DFT results

Crystal  Symmetry  System  Theory  Result  experimental value
Ag2CdSiS2Se2  Fmm2  -  PET-OMAD-S (machine-learned potential)  volume 23.2 Å³ per atom  -
tetragonal PdIrGe  P4/nmm  -  SevenNet-0 (machine-learned potential)  lowest optical phonon at the zone centre (negative if imaginary) 49.99 cm⁻¹  -
Ti2GaN  R-3m  -  PBEsol  elastic Debye temperature 594.0 K  -
cubic lithium nitride  Pm-3m  -1% uniaxial strain along [001]  DD-r²SCANH  computed band gap 2.25 eV  unstrained Li3N (P6/mmm): band gap = 2.2 eV (300 K)
monoclinic AgAu2TeSe3I  Cm  -  PBEsol  mean electron mass 0.16 electron masses  -
calcite-type magnesium carbonate  -  -3% uniaxial strain along [1-100]  PET-OMat-S+D3(BJ) (machine-learned potential)  volume 9.3 Å³ per atom  unstrained MgCO3 (R-3c): volume = 9.31 Å³/atom (297 K, diffraction)
orthorhombic HfV2Pd2  Cmcm  -  r2SCAN  density 10.54 g/cm³; mean distance to the nearest neighbour 2.641 Å; lattice constant a 4.430 Å; lattice constant b 15.82 Å; lattice constant c 4.437 Å; mean distance from V to its 8 nearest neighbours 2.698 Å  -
γ-silicon nitride  -  -  LAK  volume 8.3 Å³ per atom  Si3N4 (P63/m): volume = 10.42 Å³/atom (diffraction)
trigonal RbIrTe2  P-3m1  -  PET-OMAD-S (machine-learned potential)  bulk modulus 49 GPa  -
tetragonal CoPt2Fe2  I4mm  -  r2SCAN  net moment 1.80 μB per atom  -
CaC2-type yttrium dicarbide  -  +2% uniaxial strain along [110]  HSE06  computed band gap 0.00 eV  unstrained YC2 (CaC2 type (C11a), body-centred tetragonal, I4/mmm): band gap = 0 eV (a metal, no gap)
cubic Rb2KIrBr6  Fm-3m  -  AM05  volume 34.9 Å³ per atom  -
tetragonal TaAuAg  P4/nmm  -  HSE12  density of states within about 0.2 eV of the Fermi level 0.285 states/eV per atom  -
BeCd2S2Se  Imm2  -  r2SCAN  mean electron mass 0.19 electron masses  -
trigonal thallium aluminum molybdate  P-3m1  -  vdW-DF2  computed smallest direct gap 3.496 eV  -
tetragonal Ta3Mg  P4/mmm  on the lattice of Ta3In  r2SCAN  mean distance to the nearest neighbour 2.867 Å; mean distance from the Mg site to its 14 nearest neighbours 3.133 Å  -